Calculated properties

With r²SCAN, we obtain for Ba2Mg4GaGe3 [P-4m2] a volume of 25.0 Å³/atom. With r²SCAN, we obtain for Sc5HfNi6 [Immm] a volume of 15.7 Å³/atom. With r²SCAN, we obtain for HfGa2Al6 [C2/m] a volume of 16.7 Å³/atom. With r²SCAN, we obtain for La11Fe4Ga9 [Cmmm] a volume of 24.6 Å³/atom. With r2SCAN+rVV10, we obtain for Cs3AgHg2Cl8 [P-3m1] a volume of 32.1 Å³/atom. Calculations on Rb2K3NaF6 [C2/m] with r²SCAN yield a volume of 18.9 Å³/atom. With r2SCAN+rVV10, we obtain for CsHoSiS4 [P212121] a volume of 26.2 Å³/atom. Measurements on CsHoSiS4 (P212121) find a volume of 26.58 Å³/atom (diffraction). With r2SCAN+rVV10, we obtain for RbZnRuBr6 [P312] a volume of 31.9 Å³/atom. Calculations on Mg5GaSn6 [Cmmm] with r²SCAN yield a volume of 23.4 Å³/atom. With r²SCAN, we obtain for Cr3Mn2Ga2 [R-3m] a volume of 14.2 Å³/atom. With r2SCAN+rVV10, we obtain for Zr3Te4 [C2/m] a volume of 27.2 Å³/atom. With r2SCAN+U, we obtain for Ce4CmO9 [Imm2] a volume of 14.8 Å³/atom.